First-principles data

PET-OMat-S (machine-learned potential) gives trigonal InGaAlSb₃ (11-20) [P3m1, no. 156] (4.4 Å slab) a specific surface energy of 0.36 J/m².

DFT (LDA) gives rhombohedral Al₃InO₆ [R3, no. 146] an atomic volume of 9.3 A^3/atom.

DFT-PBEsol predicts that zinc-blende GaBi has an atomic volume of 31.7 A^3/atom.

SevenNet-l3i5 (machine-learned potential) predicts that beta-Ag₂Te (010) [P2₁/c, no. 14] (4.4 Å slab) has a specific surface energy of 0.17 J/m².

DFT-PBE predicts that orthorhombic Ca₂CdGe [Fmmm, no. 69] has a lattice parameter a of 7.964 Å, a b lattice parameter of 10.16 Å and a unit-cell parameter c of 10.20 Å.

DFT-PBE predicts that a (010)-oriented surface of sinoite (Si₂N₂O) (5.5 Å slab) has a specific surface energy of 2.00 J/m².

DFT-PBEsol predicts that the N_O defect (next to 2 Co and 1 Ga) in monoclinic Na₂CoGaO₄ [C2/m, no. 12] (substituted fraction x = 1/16) has a total magnetic moment per cell of 1 Bohr magnetons and a max. atomic spin moment ms of 0.300 Bohr magnetons.

HSE06@PBE gives monoclinic Li₆GeMoO₈ [P2, no. 3] a calculated largest gap near EF of 4.185 eV and a calculated gap between the highest occupied and lowest unoccupied levels of 4.185 eV.

DFT (LDA) gives the K_Ba defect in rhombohedral BaSrCuO₂Br [R3m, no. 160] (substituted fraction x = 1/4) a lattice parameter a of 4.056 Å, a unit-cell parameter c of 28.44 Å, an average distance from the dopant site to its 3 nearest neighbors of 2.558 Å and a relative variation of the volume per atom of -0.600 %.

DFT-r2SCAN gives zinc-blende SnC (110) (film thickness: 10.8 Å, termination: H) a calculated minimum direct band gap of 1.872 eV.

MACE-MPA-0 (machine-learned potential) gives monoclinic Ni₃Bi₄ [C2/m, no. 12] an atomic volume of 21.5 A^3/atom.

DFT-PBE predicts that a (110) film of SiS₂ (t ≈ 14 Å, outermost S atoms replaced with Te) has a valence band maximum below the vacuum level of 5.79 eV.

r2SCANh predicts that the Cu_Zn defect (site 2 of 2) in orthorhombic MgCdZn₄O₆ [Pmm2, no. 25] (substituted fraction x = 1/8) has a calculated largest gap near EF of 1.494 eV, a calculated gap between the highest occupied and lowest unoccupied levels of 1.494 eV, a total magnetic moment per cell of 1 Bohr magnetons and a max. atomic spin moment ms of 0.724 Bohr magnetons.

DFT-PBE gives tetragonal CdO [P4₂/mmc, no. 131] a lattice parameter a of 3.356 Å, a unit-cell parameter c of 5.915 Å, a density of 6.402 g cm⁻³, an average nearest-neighbour interatomic distance of 2.237 Å and a mean Cd–neighbor distance (4 nearest neighbors) of 2.237 Å. Experimentally, CdO (cubic, Fm-3m) has a density of 8150 kg/m³, or 8.15 g/cm³ (298 K).

DFT-PBEsol gives trigonal RuCoNi (11-20) [P3m1, no. 156] (6.5 Å slab) (remark: doubtful: it includes the strain energy of another functional's geometry) a specific surface energy of 2.73 J/m².

DFT (LDA) predicts that a (110)-oriented surface of hawleyite (CdS) (14.6 Å slab) has a calculated energy gap of 1.23 eV. In the lab, bulk CdS (F-43m) shows a band gap of 2.5 eV.